First-principles data

| crystal | space group | theory | incompressibility [GPa] | experiment |
|---|---|---|---|---|
| Ta$_4$CN$_4$ | I4/m | r2SCAN meta-GGA | 286 | - |
| Ti$_4$P$_3$S | P-3m1 | r2SCAN meta-GGA | 144 | - |
| Os$_3$O$_6$Br$_4$ | Pmmm | r2SCAN+rVV10 | 75 | - |
| Ga$_2$BeO$_4$ | Pnma | r2SCAN meta-GGA | 117 | - |
| ScGdO$_3$ | Pnma | r2SCAN meta-GGA | 177 | - |
| Nb$_2$Ta$_2$Cu$_2$O$_{11}$ | C2/c | r2SCAN+U | 183 | - |
| Nb$_2$TaYO$_6$ | Amm2 | r2SCAN meta-GGA | 175 | - |
| AlPbAsO$_6$ | P312 | r2SCAN+rVV10 | 192 | - |
| spinel Al$_2$MgS$_4$ | - | r2SCAN+rVV10 | 89 | - |
| PtSiS | P213 | r2SCAN+rVV10 | 165 | - |
| Sc$_4$Y$_2$Si$_6$O$_{21}$ | P2$_1$/c | r2SCAN meta-GGA | 152 | - |
| Cd$_2$K$_2$Te$_3$ | C2/c | r2SCAN+rVV10 | 22 | - |
| Ir$_6$RuTi | Fm-3m | r2SCAN meta-GGA | 345 | - |
| HgCd2BeTe4 | Pmn21 | r2SCAN+rVV10 | 46 | - |
| Hf$_2$CTe | P6$_3$/mmc | r2SCAN meta-GGA | 150 | - |
| Bi$_3$Pr$_3$Li$_6$Te$_4$O$_{24}$ | I4$_1$32 | r2SCAN meta-GGA | 119 | - |
| Ca2Bi2O5 | P-1 | r2SCAN meta-GGA | 48 | - |
| MoB2 | R-3m | DFT (PBEsol) | 318 | MoB2 (P6/mmm): bulk modulus 317 GPa (powder, synchrotron XRD in a diamond anvil cell to 32.1 GPa) |
| YTa2O5N | P21 | r2SCAN meta-GGA | 192 | - |
| ZnMg$_3$Sb$_8$ | C222 | r2SCAN+rVV10 | 36 | - |
| Mo$_2$MgO$_6$ | P4$_2$/mnm | r2SCAN meta-GGA | 181 | - |
| InSbS | Pnma | r2SCAN+rVV10 | 20 | - |
| Al$_4$CuCo$_3$Si$_2$ | P-3m1 | r2SCAN meta-GGA | 165 | - |
| WSI | F-43m | r2SCAN meta-GGA | 54 | - |
| Ca$_2$O$_2$F$_2$ | P6$_3$/mmc | r2SCAN+rVV10 | 89 | - |
| Cu2Be3Te4 | Pm | r2SCAN+rVV10 | 62 | - |
| Lu$_2$Tm$_2$Ba$_3$O$_9$ | R3 | r2SCAN meta-GGA | 121 | - |
| ScGaO3 | C2/m | r2SCAN meta-GGA | 161 | - |
| Y$_2$S$_3$ | Pnma | r2SCAN meta-GGA | 83 | - |
| Mg$_2$NaKH$_2$F$_4$ | Immm | r2SCAN+rVV10 | 62 | - |
| Ga3N2O2F11 | C2/c | r2SCAN+rVV10 | 37 | - |
| ScAsS3 | Pnma | r2SCAN meta-GGA | 67 | - |